* nitinol austenite: GGA-PBEsol isotropic shear modulus 30.0 GPa, isotropic Young's modulus 85.2 GPa, isotropic Poisson's ratio 0.420, elastic constant C11 194 GPa, elastic constant C12 168 GPa, elastic constant C13 168 GPa [experiment: Young's modulus = 83 GPa (austenite, approximate), Poisson's ratio = 0.33 (austenite, typical value for wire), C11 = 180 GPa (B2), C12 = 150 GPa (B2); TiNi (phase not stated): shear modulus = 27 GPa (parent (austenite) phase)]
* CeRh₃ (Pm3̄m): BEEF-vdW volume 17.1 Å³ per atom [experiment: volume = 16.28 Å³/atom (diffraction)]
* Na₂Ga₂GeS₆ (Fdd2): HSE06+D3 formation energy -0.96 eV per atom
* rock-salt zirconium nitride: BEEF-vdW bulk modulus 245 GPa [experiment: bulk modulus = 216 GPa (single crystal, from measured single-crystal elastic constants)]
* vanadium(III) chloride (R3̄): AM05 (remark: it relaxed far from the starting structure) lattice constant a 6.155 Å, lattice constant c 28.111 Å [experiment: a = 6.01, c = 17.34 Å (single crystal)]
* Ce3Ga3Ge2O10S3 (P-62c): GGA-PBE net magnetic moment 0.14 μB per atom
* zinc phosphorus trisulfide (C2/m), r2SCAN+rVV10 optimized structure: mBJ theoretical band gap 3.16 eV [experiment: optical gap = 3.4 eV]
* NiCr2O4 (Fd-3m): RPBE spin moment of Ni 1.32 μB, spin moment of Cr 2.35 μB [experiment: NiCr2O4 (Fddd): ordered moment = 1.83 μB (for Ni, 2 K, neutron powder diffraction), ordered moment = 1.49 μB (for Cr, 2 K, neutron powder diffraction)]